When the (11-20) face of ordered Ge0.25Si0.75 (space group R3m, no. 160) (hydrogen-terminated film, 5.8 Å thick) is calculated with PBE0@PBE, the IP is 5.52 eV. We ran HSE06@PBE on a sheet of Sb2Se3 (space group Pnma) (3 layers) and found that its IP is 5.26 eV. When Sb2Se3 (orthorhombic, Pbnm setting, Pnma) is measured, the ionisation energy is 5.13 eV ((100) face, XPS valence band edge and secondary electron cut-off). When the (001) face of rocksalt MgS (space group Fm-3m, no. 225) (film 12.9 angstroms in thickness) is calculated with r2SCAN, the IP is 5.74 eV. We ran PBE on the (100) face of Zn5S3SeTe (space group Imm2, no. 44) (film 8.0 angstroms in thickness) and found that its IP is 5.19 eV. We ran HSE06 on the (001) surface of orthorhombic NaTaO3 (space group Pnma) (5.5 Å film) and found that its IP is 7.19 eV. When the (100) face of lautite (CuAsS) (space group Pnma, no. 62) (film 5.6 angstroms in thickness) is calculated with PBE+D3, the IP is 4.52 eV. We ran PBE on a 2D sheet of ordered W0.5Mo0.5O3 (space group Pm, no. 6) (2 ML) (remark: doubtful) and found that its IP is 8.69 eV. We ran PBEsol on the (10-10) face of In3AlGa2P3As3 (space group P31m, no. 157) (film 6.2 angstroms in thickness) and found that its IP is 5.35 eV. When the (010) face of Ga2AsN (space group Cm, no. 8) (film 16.0 angstroms in thickness) is calculated with PBE, the IP is 5.14 eV. When a 2D sheet of Sb4SSe3Te2 (space group Cm, no. 8) (2 ML) is calculated with LDA (remark: doubtful), the IP is 5.73 eV. We ran r²SCAN+D3(BJ) on a 2D sheet of monoclinic GaTe (space group C2/m, no. 12) (2 ML) and found that its IP is 5.16 eV. In the lab, GaTe (C2/m) shows an ionisation energy of 4.95 eV. We ran HSE06@PBE on the (010) surface of AlGaPAs (space group Pmc21) (20.4 Å film) and found that its IP is 5.55 eV. When a 2D sheet of alpha-SnO (3 ML) is calculated with rVV10, the IP is 4.48 eV. In the lab, SnO (P4/nmm) shows an ionisation energy of 4.65 eV (film, p-type, measured in air, photoelectron spectroscopy in air). When the (110) face of LaVN2F2 (space group Imma, no. 74) (film 5.3 angstroms in thickness) is calculated with PBEsol, the IP is 5.45 eV. We ran r2SCAN on the (110) face of B3 AlSb (film 8.8 angstroms in thickness) and found that its IP is 5.12 eV. When it is measured, the ionisation energy is 5.22 eV (single crystal, (110) face, 2e+17 carriers per cm³, 300 K, p-type, photoemission threshold). When the (11-20) face of Y2ScGaN4 (space group R3m, no. 160) (film 4.9 angstroms in thickness) is calculated with r²SCAN+rVV10, the IP is 3.41 eV. We ran PBEsol on a substitutional Fe impurity at the Mo site (Fe_Mo) in a sheet of MoSe2 (Fe doping level: 25%) and found that its IP is 4.59 eV. When the (11-20) face of ordered HgSe0.5Te0.5 (space group R3m, no. 160) (film 4.6 angstroms in thickness) is calculated with HSE03, the IP is 5.54 eV. When the (11-20) face of Y2ClF (space group R3m, no. 160) (film 7.4 angstroms in thickness) is calculated with LDA, the IP is 2.47 eV. We ran PW91 on the (11-20) face of YSeH (space group P-6m2, no. 187) (film 5.7 angstroms in thickness) and found that its IP is 4.51 eV. We ran PBE on the (11-20) face of GeSi3C3Sn (space group P3m1, no. 156) (film 6.8 angstroms in thickness) and found that its IP is 4.63 eV. When a 2D sheet of Ga6Te2Se3S is calculated with LDA, the IP is 5.70 eV. When the (11-20) face of InGaPAs (space group P3m1, no. 156) (film 4.1 angstroms in thickness) is calculated with HSEsol, the IP is 6.02 eV. We ran PBE on the (11-20) surface of Ba2AgAuBi2 (space group P-6m2) (10.0 Å film) and found that its IP is 3.55 eV.